Calculated properties

## LiSiB (F-43m, no. 216)
r²SCAN results
computed energy band gap: 0.34 eV

## Sr₃CaTi₄O₁₂ (Pm, no. 6)
PBEsol results
formation enthalpy: -3.24 eV atom⁻¹

## Li₄Ni₃Sn₃Sb₂O₁₆ (Cm, no. 8)
r2SCAN+U results
remark: with a gain too small to trust
angular deviation δθ from collinearity for the nearest twisted spin pair in the magnetic spiral: 23 deg

## Sr₂ZnMoO₆ (P2₁/c, no. 14)
r²SCAN results
net spin moment: 0.00 μ_B/atom

## TlPt2S3 (P-3m1)
r²SCAN results
S release energy relative to solid S: 0.65 eV per S atom
first-stage gravimetric sulfur release capacity: 2.3 %

## Cr₃GaN (P-4m2, no. 115), wavelength: 633, thickness: 10
r²SCAN results
b* (yellowness/blueness): 1
metric chroma (C*): 4
solar absorptance of a flat surface: 50 %
visible light transmittance of a film 10 nm thick: 29 %
hyperbolic bandwidth: 0.00 eV
difference in reflectivity between polarization directions at a wavelength of 633 nm: 1 points

## KBi₂CuS₄ (Cmc2₁, no. 36)
r²SCAN results
ρ: 5.41 g/cm³
energy relative to the most stable decomposition products: 1 meV atom⁻¹
E_coh: 3.29 eV atom⁻¹

## LuCoGe (Pnma)
r²SCAN results
ρ: 10.18 g/cm³
energy relative to the most stable decomposition products: -9 meV atom⁻¹
E_coh: 4.95 eV atom⁻¹
Fermi-level density of states: 0.36 per eV per atom

## FeZrSbO₆ (P4₂nm, no. 102)
r2SCAN+U results
shear modulus of elasticity: 98 GPa
E: 254 GPa

## C49 titanium disilicide(1 5 1) surface (Cmcm, no. 63)
r²SCAN results
surface energy: 1.75 J/m²

## Mn₅Ga₃ (Cmmm, no. 65)
r²SCAN results
volume per atom: 14.2 Å3/atom

## Li₄Ni₃O₃F₄ (I4/mmm, no. 139)
r2SCAN+U results
bulk modulus B_0: 125 GPa

## CeNiSb (F-43m, no. 216)
r²SCAN results
computed energy band gap: 0.00 eV

## Zr3Te4 (Cmmm)
r²SCAN results
formation enthalpy: -0.93 eV atom⁻¹

## ScAl7N8 (Cm)
diffusion Monte Carlo on cohesion (with LDA's fixed nodes) results
cohesive energy E_coh from diffusion quantum Monte Carlo: 5.86 eV atom⁻¹

## Ti₇Ni₃ (P4/mmm, no. 123), double counting: fixed, bands: r2scan, kelvin: 600
r2SCAN+DMFT at 600 K with a fixed double counting results
proportion of states on the magnetic ions at the poorer edge of the DMFT band gap, defined as 0 if the gap is absent or set by a broad band: 0.00 %

## Cs₃Au (C2/m, no. 12)
optB86b-vdW results
volume per atom: 71.0 Å3/atom

## L12 ScAl3 (Pm-3m), (110) surface
r²SCAN results
surface energy: 1.56 J/m²

## scheelite-type calcium molybdate, without spin polarization
r²SCAN results
computed energy band gap: 3.81 eV
experiment: CaMoO4 (I41/a): band gap 3.87 eV (powder, optical band gap)

## ZrNiH3 (Cmcm)
r²SCAN results
volume per atom: 7.9 Å3/atom

## Rb2Pb2O3 (I213)
HSEsol results
formation enthalpy: -1.24 eV atom⁻¹

## SrYIn (Pnma, no. 62)
r²SCAN results
shear modulus of elasticity: 20 GPa
E: 50 GPa

## Co₂WAl (Fm-3m, no. 225)
r²SCAN results
largest atom-resolved magnetic moment: 1.37 μB
J_s: 0.68 T
absolute spin polarisation at the Fermi level: 88 %
energy advantage of parallel spin alignment over the best alternative arrangement: 101 meV per magnetic atom

## beta-sodium ferrite
r2SCAN+U results
net spin moment: 0.00 μ_B/atom
experiment: NaFeO2 (R-3m): saturation moment per atom 1.25 μB (in a saturating field, pulsed-field magnetization to 25 T)

## rock-salt calcium sulfide (Fm-3m, no. 225)
HSE06 results
computed energy band gap: 3.41 eV
experiment: band gap 4.43 eV

## Ti₂PbC MAX phase
PBEsol results
ρ: 8.59 g/cm³
energy relative to the most stable decomposition products: -42 meV atom⁻¹
Fermi-level density of states: 0.52 per eV per atom
experiment: density 8.55 g/cm³ (theoretical density from lattice parameters)

## Cs₂Ni₂RhSe₄ (C2/m, no. 12)
HSE06 results
volume per atom: 29.3 Å3/atom

## Sr₂ZnP₂ (I4/mmm, no. 139)
r²SCAN results
ρ: 3.39 g/cm³
energy relative to the most stable decomposition products: 79 meV atom⁻¹
E_coh: 3.40 eV atom⁻¹

## chalcopyrite zinc silicon arsenide
HSE06 results
computed energy band gap: 1.77 eV
experiment: band gap 1.7 eV (chalcopyrite, 300 K, direct)

## MgAuGa (P-62m, no. 189)
r²SCAN results
shear modulus of elasticity: 36 GPa
E: 94 GPa

## Ca₂CuGe₂ (C2/m, no. 12)
the RPA on formation and cohesion (on r2SCAN's orbitals) results
cohesive energy in the random-phase approximation: 3.36 eV atom⁻¹
RPA energy of formation ΔE_f: -0.536 eV atom⁻¹

## TmPt₂B(11-23) surface (P6₂22, no. 180)
r²SCAN results
surface energy: 2.01 J/m²